compound	space group	case	method	remark	result	experimental value
Ge3C(11-20)	P-6m2, #187	7.2 Å film	r2SCAN	doubtful: it includes the strain energy of another functional's geometry	surface energy 0.08 J/m2	-
rock salt thorium monoantimonide(0 0 1)	-	9.4 Å film	PBEsol	-	density of states within about 0.2 eV of the Fermi level 0.612 states/eV per atom	-
ordered InTe0.5Se0.5	P63mc, #186	-	PBEsol+D3	without LO-TO splitting	highest zone-center phonon frequency 223 cm-1	-
matlockite-type BaFCl	P4/nmm	(100) surface, 4.3 Å film	r2SCAN	-	surface energy 0.40 J/m2	-
PbCdSSe(11-20)	R3m, #160	8.3 Å film	PBE	-	electron affinity 3.58 eV	-
Sc2O3	Pbcn	-	PBEsol	doubtful	hole mass (harmonic mean over directions) 1.348 m_e	-
CoIrCl6	-	Mo substituting for Ir in a sheet, 1 in 4	PBE	-	electron affinity 5.40 eV	-
Nb2SbO7F	Amm2, #38	-	PBE	-	volume 12.5 Å³/atom	-
ordered W0.5Mo0.5O3	P21, #4	-	MACE-MPA-0 (machine-learned potential)	-	volume 14.6 Å³/atom	-
BaSrTiRuO6	P4mm	-	PBE	-	formation energy -2.46 eV/atom	-
sodium tetrafluoroscandate (NaScF4)	R-3m, #166	-	SevenNet-0 (machine-learned potential)	-	volume 12.7 Å³/atom	NaScF4 (P31): volume = 12.50 Å³/atom (293 K, diffraction)
InAlO3(11-20)	R3c, #161	7.7 Å film	PBEsol	-	ionization energy 6.62 eV	-
Sn3SeTe2	P-3m1, #164	-	r2SCAN	doubtful: it includes the strain energy of another functional's geometry	formation energy -0.30 eV/atom	-
CsCl-type potassium iodide(1 1 0)	-	12.3 Å film	PBE	-	computed smallest direct gap 3.054 eV	bulk KI (rocksalt, Fm-3m): band gap = 6.0 eV
chalcopyrite MgSnAs2(1 1 0)	-	4.3 Å film	HSE06@PBE	-	computed band gap 1.87 eV	-
ordered Cd0.5Zn0.5Te(11-20)	P3m1, #156	4.5 Å film	SevenNet-l3i5 (machine-learned potential)	-	surface energy 0.12 J/m2	-